DFT results

Q: What does EAM (force field) give for MoCu₃Co₂ (#187)?
A: The mean atomic volume is 12.7 Å³ per atom.

Task: estimate the r²SCAN-L result for Ag₃Sn (#44).
Answer: mean atomic volume 19.4 Å³ per atom
In the lab, Ag3Sn (Pmmn) shows a volume of 18.49 Å³/atom (diffraction).

Q: What does r2SCAN give for SnGeSe4 (P-42c)?
A: The mean atomic volume is 29.5 Å³ per atom.

Task: estimate the rev-vdW-DF2 result for P (#205) (under an applied pressure of 6 GPa).
Answer: mean atomic volume 13.9 Å³ per atom
Experiment gives P (Cmce) at ambient pressure a volume of 19.03 Å³/atom (293 K, diffraction).

Task: estimate the PBEsol result for Ti5Co2 (C2/c) (at 15 GPa).
Answer: mean atomic volume 13.4 Å³ per atom

Task: estimate the PET-OMat-S (machine-learned potential) result for Zr2AgNiCu2In2 (P-4m2).
Answer: mean atomic volume 17.2 Å³ per atom

Task: estimate the PBEsol result for V₂GaC MAX phase ((10-10) plane strained biaxially by -2.4%).
Answer: mean atomic volume 11.2 Å³ per atom

Task: estimate the EAM (force field) result for Co₂₁NiPt₂ (#71) (under an applied pressure of 1.5 GPa).
Answer: mean atomic volume 11.3 Å³ per atom

Task: estimate the PET-MAD-S 1.6 (machine-learned potential) result for Au2AgSn4 (R-3m).
Answer: mean atomic volume 24.1 Å³ per atom

Q: What does HSE06 give for Ir₂Rh₄Al₃Cd₃ (#47)?
A: The mean atomic volume is 14.7 Å³ per atom.

Task: estimate the SG4 result for Ga₅N₄P (#119) ((001) plane strained biaxially by -0.5%).
Answer: mean atomic volume 12.7 Å³ per atom

Q: What does TM give for In₅Sn₃ (#123)?
A: The mean atomic volume is 25.2 Å³ per atom.

Task: estimate the SevenNet-l3i5 (machine-learned potential) result for MgMnMo₂O₈ (#3) ((010) plane strained biaxially by +1%).
Answer: mean atomic volume 11.8 Å³ per atom

Task: estimate the PBEsol result for ZrGa (#63).
Answer: mean atomic volume 18.8 Å³ per atom
Experiment gives ZrGa (I41/amd) a volume of 19.20 Å³/atom (diffraction).

Task: estimate the PBEsol result for PbCdSn2SeS3 (Cm).
Answer: mean atomic volume 24.0 Å³ per atom

Q: What does PET-OMAD-S+D3(BJ) (machine-learned potential) give for In₂Ga₃As₂Sb₃ (#160) ((0001) plane strained biaxially by +0.8%)?
A: The mean atomic volume is 27.8 Å³ per atom.

Task: estimate the CHGNet 0.3.0+D3(BJ) (machine-learned potential) result for Fe₄Si₃Ge₃ (#21) (under uniaxial strain of -1.5% in the [001] direction).
Answer: mean atomic volume 12.5 Å³ per atom

Task: estimate the r2SCAN result for InAl₅P₂As₄ (#156) ((0001) plane strained biaxially by -1.5%).
Answer: mean atomic volume 22.4 Å³ per atom

Task: estimate the HSE06 result for Sr₂AlNbO₆ (#123) (under uniaxial strain of +1% in the [001] direction).
Answer: mean atomic volume 12.0 Å³ per atom

Q: What does PBEsol give for MnRu₂Co₃ (#12) (remark: doubtful)?
A: The mean atomic volume is 11.3 Å³ per atom.

Q: What does rigid-ion Morse (force field) give for GeO2 (Pbca)?
A: The mean atomic volume is 9.7 Å³ per atom.
Measurements on GeO2 (P42/mnm) find a volume of 9.20 Å³/atom (diffraction).

Task: estimate the LDA result for Ga₃AlNP₃ (#38).
Answer: mean atomic volume 17.3 Å³ per atom

Task: estimate the BEEF-vdW result for NbRu₃O₈ (#12).
Answer: mean atomic volume 11.2 Å³ per atom

Task: estimate the LDA result for PbF₄ (#217).
Answer: mean atomic volume 12.6 Å³ per atom
Experiment gives PbF4 (I4/mmm) a volume of 14.48 Å³/atom (diffraction).